At the DFT-HSE06 level, B2F4 (P21/c) shows a calculated band gap of 6.77 eV.
According to DFT-r2SCAN, NH₄Li₃CaLu₃BeF₁₇ (R3) has a calculated band gap of 7.11 eV.
At the DFT-r2SCAN level, NiCuAl₃ (P2/m) shows a calculated band gap of 0.00 eV.
According to DFT-HSE06, SrHfO3 (Pnma) has a calculated band gap of 5.85 eV. In experiments on SrHfO3 (Pnma), the band gap is 6.1 eV (film, spectroscopic ellipsometry).
According to DFT-r2SCAN, CsZr₂N₃ (I4/mmm) has a calculated band gap of 1.29 eV.
At the GW (G0W0 from r2SCAN) level, tetragonal Zn₃P₂ (start: r²SCAN) shows a calculated band gap of 1.20 eV. Experimentally, it has a band gap of 1.5 eV.
At the DFT-r2SCAN level, Ca₄Tl₃Sn (P4/mmm) shows a calculated band gap of 0.00 eV.
At the DFT-HSE06 level, YNi₂Si₂ (Pbcm) shows a calculated band gap of 0.00 eV.
According to DFT-r2SCAN, Hf₄Ta₂AlC₅ (P6₃/mmc) has a calculated band gap of 0.00 eV.
At the G0W0 with spin-orbit coupling level, ThHf₆ZrO₁₆ (P4̄2m) shows a calculated band gap of 6.61 eV.
At the DFT-PBEsol level, Hf₂V₃Si (P6₃/mmc) shows a calculated band gap of 0.00 eV.
At the DD-RSH-CAM with spin-orbit coupling level, CaHfO₃ (R3c) shows a calculated band gap of 7.68 eV.
According to DFT-r2SCAN, NdMg₂Pt (Cmcm) (remark: 4f levels left out) has a calculated band gap of 0.00 eV.
According to DFT-HSE06, Na₃CuTa₄O₁₂ (P4̄m2) has a calculated band gap of 1.57 eV.
According to DFT-HSE06, B₄C (P2₁/m) has a calculated band gap of 3.80 eV. In experiments on B4C (icosahedral, R-3m), the band gap is 2.0 eV.
According to DFT-HSE06, HgCd2ZnS4 (Pmn21) has a calculated band gap of 1.90 eV.
At the an optimally tuned hybrid with spin-orbit coupling level, In₂BrCl (Amm2) shows a calculated band gap of 1.59 eV.
At the G0W0 with spin-orbit coupling level, Ga3BAs4 (I-42m) shows a calculated band gap of 1.64 eV.
According to DFT-HSE06, HgCdS₂ (Pna2₁) has a calculated band gap of 1.32 eV.
At the G0W0 with spin-orbit coupling level, BeGa2SiAs4 (I-42m) shows a calculated band gap of 1.92 eV.
At the DFT-r2SCAN level, ZrTiSi (Fmmm) shows a calculated band gap of 0.00 eV.
According to G0W0 with spin-orbit coupling, Be3Ga8GeSi2B2As16 (P-4) has a calculated band gap of 1.65 eV.
According to DFT-r2SCAN, RbC₉ (Cmme) has a calculated band gap of 0.00 eV.
According to G0W0 with spin-orbit coupling, K₂BaCaNb₂O₈ (P3̄m1) has a calculated band gap of 6.72 eV.
At the DFT-r2SCAN level, Zr₃P (Pnma) shows a calculated band gap of 0.00 eV.
At the DFT-r2SCAN level, Ti₃Zn (Pm3̄m) shows a calculated band gap of 0.00 eV.
According to DFT-r2SCAN, zinc-blende ZnS has a calculated band gap of 2.70 eV. In experiments on ZnS (F-43m), the band gap is 3.54 eV (zincblende, 300 K, direct).
According to DFT-HSE06, Ca₄Hf₃GeO₁₂ (P1̄) has a calculated band gap of 5.87 eV.
At the DFT-r2SCAN level, KC9 (P-62m) shows a calculated band gap of 0.00 eV.
According to DFT-HSE06, β-NaFeO2-type MgSiN₂ has a calculated band gap of 5.56 eV. In experiments on it, the band gap is 5.6 eV (X-ray emission and absorption).
According to DFT-r2SCAN, Zn₂MnO₃ (Pmc2₁) has a calculated band gap of 0.57 eV.
According to DFT-r2SCAN, LiGaS₂ (I4̄2d) has a calculated band gap of 3.63 eV. When LiGaS2 (Pna21) is measured, the band gap is 3.93 eV (300 K, optical absorption).